r²SCAN+rVV10 gives RbKCaPbO4 (space group P2/m) a V/N of 16.2 Å³ per atom.
HSE06 gives tetragonal FLaS2Sr (space group P4/nmm) a V/N of 24.3 Å³ per atom.
PBEsol gives rhombohedral CaO3Ti (space group R-3) a V/N of 11.9 Å³ per atom. Measurements on CaO3Ti (Pnma) find a volume of 11.18 Å³/atom (diffraction).
r²SCAN gives tetragonal InLa2 (space group I4/mmm) a V/N of 31.2 Å³ per atom.